Simulation summary

Compound	Symmetry	Case	lab value	Functional	Remark	Result
L12 AgPt₃	Pm3̄m	-	-	EAM (force field)	-	bulk modulus 258 GPa
Ga2Al3As5	Cm	(11-20) surface, 8.0 Å film	-	r2SCAN meta-GGA	-	surface energy 0.80 J/m2
MoSeTe	P-6m2	neutral Se-on-Mo antisite (next to 6 Te), 24-atom cell	-	rev-vdW-DF2	doubtful: the moment doesn't fit the electron count, so bands are partly filled on this k-mesh	net spin moment of the cell 0.668 μB; largest spin moment on one atom 0.344 μB
TiSn2Se6	C2/m	sheet, 2 layers	-	r2SCAN meta-GGA	-	work function 5.83 eV
CoTiO3	R-3	(0001) surface, 9.3 Å film	-	DFT (PBE)	doubtful	distance between the film's outermost nuclei 7.592 Å
cubic trisodium bismuthide(1 1 0) surface	-	8.1 Å thick film	-	rev-vdW-DF2	-	work function 3.72 eV
CdGeN₂ (cadmium germanium nitride)	P3m1	-	-	DFT (PBEsol)	-	lattice constant a 3.279 Å; lattice constant c 5.776 Å; density 6.577 g/cm³; mean distance to the nearest neighbour 1.924 Å; shortest distance between two atoms 1.755 Å
MoGaAs	I4mm	(100) surface, 8.2 Å film	-	DFT (PBEsol)	-	density of states within about 0.2 eV of the Fermi level 0.628 states/eV per atom
indium gallium aluminum nitride InGaAlN₃	Cm	neutral indium on the gallium site (site 1 of 2), 36-atom supercell, elemental reference states	-	DFT (PBE)	-	formation energy 1.18 eV
BiSbSe₂Te	R3m	iodine at the tellurium position, substitution level 1/7	-	r2SCAN+rVV10	doubtful: it includes the strain energy of another functional's geometry	substitution energy 0.01 eV
GaS	R-3m	sheet, 2 layers	-	r2SCAN+D3(BJ)	-	electron affinity 3.72 eV
monoclinic GaAlO₃(1 0 0) surface	C2/m	17.5 Å thick film	-	DFT (PBEsol)	-	ionization energy 6.85 eV
NaS₂ (disodium tetrasulfide)	I4̄2d	(1 1 0) surface plane, 6.9 Å thick film	-	HSE06@PBE	-	calculated band gap 3.09 eV
SnGeSi	Cm	(010) surface, 8.3 Å film, hydrogen-capped	-	HSE06 hybrid DFT	-	ionization energy 5.01 eV
δ-Ni₂Al₃(0001) surface	-	14.8 Å thick film	-	DFT-LDA	doubtful: it includes the strain energy of another functional's geometry	surface energy 1.96 J/m2
VO2(B)	C2/m	(001) surface, 12.3 Å film	VO2 (C2/m): band gap 0.6 eV (give or take 0.1, in a phase that strain holds, at an unstated temperature, by infrared spectroscopy and ellipsometry, on a twinned crystal)	revPBE	-	calculated band gap 0.00 eV
B2 ScAg	-	-	-	r2SCAN meta-GGA	-	density of states within about 0.4 eV of the Fermi level 0.824 states/eV per atom
Ga2AsBi	P3m1	-	-	DFT (PBE)	-	formation energy -0.10 eV/atom
intermetallic LuYCo₄	F4̄3m	-	-	DFT (PBE)	-	density of states within about 0.4 eV of the Fermi level 1.175 states/eV per atom; spin polarisation near the Fermi level -53.97 %; largest spin moment on one atom 1.116 μB
AuCd	R-3m	-	-	WC	-	calculated band gap 0.00 eV
chromium gallium carbide MAX phase(101̄0) surface	P6₃/mmc	7.4 Å thick film	-	DFT (PBEsol)	-	work function 4.03 eV
Al₂O₃ (aluminium oxide)	Pbcn	(0 1 0) surface plane, 9.6 Å thick film	-	PBE+D3(BJ)	-	ionization energy 6.36 eV
Ge5STe4	Cm	(010) surface, 4.1 Å film	-	DFT-LDA	-	ionization energy 4.74 eV
niobium molybdenum sulfide NbMoS₄	-	sheet	-	DFT (PBEsol)	-	lattice constant a 3.233 Å; lattice constant b 5.604 Å; height between the outermost atoms 3.117 Å
AgCrSeTe(112̄0) surface	R3m	7.5 Å thick film	-	DFT (PBEsol)	-	net magnetic moment 0.75 μB/atom
intermetallic AuAg₂	P3̄m1	-	-	PET-OMat-S (machine-learned potential)	-	volume 17.8 Å³/atom
Mo3CrN4	P-3m1	(10-10) surface, 4.9 Å film	-	DFT (PBEsol)	doubtful	work function 4.88 eV
Ga₂In₆SbAs₇	Amm2	-	-	DFT (PBEsol)	-	energy of mixing from GaIn3As4 and GaIn3Sb4 in the Pmm2 structure 4.813 meV/atom
Tl₃Cl₂I(112̄0) surface	P6̄m2	6.9 Å thick film	-	DFT (PBE)	-	electron affinity 2.98 eV
Ta₂Mo₂SSe₇	P3m1	arsenic at the selenium position (site 4 of 7), doped with 14.3% arsenic	-	optB88-vdW	doubtful	density of states within about 0.4 eV of the Fermi level 0.564 states/eV per atom
lithium titanium oxide Li₃Ti₈O₁₆	P4̄m2	neutral oxygen vacancy (site 2 of 4), 27-atom simulation cell	-	DFT (PBEsol)	-	density of states within about 0.4 eV of the Fermi level 0.388 states/eV per atom
PdSeO₃ (palladium(II) selenite)	P2₁/m	-	-	optB88-vdW	doubtful	mean electron effective mass 2.21 m_e